Calculated properties

Formula; Space group; System; Theory; Remark; Result; measured
spinel Ge3N4; -; -; PBE; doubtful: it includes the strain energy of another functional's geometry; energy of formation 0.1 eV per atom; Ge3N4 (phase not stated): formation enthalpy -65.3 kJ/mol (298 K)
Sc5AlN6; P31m, No. 157; -; PBE; -; energy of formation -1.7 eV per atom; -
NbW2MoS8; P-6m2, No. 187; arsenic substituting for sulfur (site 1 of 4), 1 in 24; LDA; doubtful: it includes the strain energy of another functional's geometry; substitution energy 2.2 eV; -
TaWTe2S2; -; atomically thin sheet; LDA; doubtful: it includes the strain energy of another functional's geometry; energy of mixing from TaWS4 and TaWTe4 as such sheets -12.41 meV/atom; -
CaAgGaSb2; P3m1; -; PET-OMAD-S (machine-learned potential); -; energy of formation -0.3 eV per atom; -
thenardite (Na2SO4); Fddd, No. 70; (010)-oriented surface, 11.9 Å film; HSE06@PBE; -; calculated smallest direct gap 6.365 eV; -
NbIrSi(001) surface; Pnma, No. 62; 3.6 Å film; r2SCAN; -; surface energy 2.6 J/m²; -
Li6Cl4IBr; Cmmm, No. 65; -; r2SCAN+D3(BJ); -; bulk modulus 32 GPa; -
BN; P-6m2, No. 187; atomically thin sheet, 1 layer; r2SCAN; -; calculated smallest direct gap 5.431 eV; BN (hexagonal (h-BN), P63/mmc): smallest direct gap 6.4 eV (film, 300 K, photocurrent spectroscopy)
TaWS3Te; P3m1; neutral Te vacancy, 24-atom cell, from the pure elements; r2SCAN+D3(BJ); -; defect formation energy 2.2 eV; -
Al2NP(11-20) surface; P3m1, No. 156; 6.9 Å film; PBEsol; -; electron affinity 3.8 eV; -
Mg2SnGeO6; R3, No. 146; neutral vacant germanium site, 40-atom cell; PBEsol; -; "net spin moment of the cell 4.002 μB; largest spin moment on one atom 0.473 μB"; -
TiSnS4; C2/m, No. 12; atomically thin sheet, 1 layer; PBE+D3(BJ); -; cleavage energy 0.4 J/m²; -
Li2CuO2(010) surface; Immm, No. 71; 5.6 Å film; PBE; doubtful; largest spin moment on one atom 0.562 μB; -
Sr2TiTaO6; I4/m, No. 87; zirconium substituting for tantalum, 1 in 4; PET-OMat-S (machine-learned potential); -; substitution energy -1.6 eV; -
FeCo2Pt(010) surface; C2/m, No. 12; 3.9 Å film; EAM (force field); -; surface energy 2.6 J/m²; -
WMoS3Se; P3m1; neutral Se-on-S antisite (site 3 of 3), 24-atom cell; GFN1-xTB (tight binding); doubtful: it relaxed to a cell whose proportions differ from the given one's by over 8%; "calculated widest gap near the Fermi level 1.254 eV; calculated gap between filled and empty levels 1.254 eV"; -
ZnSiCS; R3m; sheet, 2 layers; PBE+D3(BJ); -; density of states within about 0.2 eV of the Fermi level 0.228 states/eV per atom; -
cubic NbC; -; boron substituting for carbon, 1 in 16; MACE-MPA-0 (machine-learned potential); -; substitution energy -0.2 eV; -
ScInN2(110) surface; P4/mmm, No. 123; 11.4 Å film; PBE; -; electron affinity 3.5 eV; -
InGa2P2As; Imm2; (100) surface, 6.1 Å film; PBE; -; "mean distance to the nearest neighbour 2.420 Å; distance between the film's outermost nuclei 4.761 Å; shortest distance between two atoms 2.350 Å"; -
Sc2AlN3; I4/mmm, No. 139; -; PBEsol; -; energy of formation -1.7 eV per atom; -
ZrTi2SnTe8; P2/m; neutral Te-on-Ti antisite, 24-atom cell; r2SCAN+rVV10; -; density of states within about 0.4 eV of the Fermi level 0.436 states/eV per atom; -
diamond-cubic Ge(111) surface; Fd-3m, No. 227; 16.6 Å film, hydrogen-capped; r2SCAN; -; electron affinity 4.1 eV; -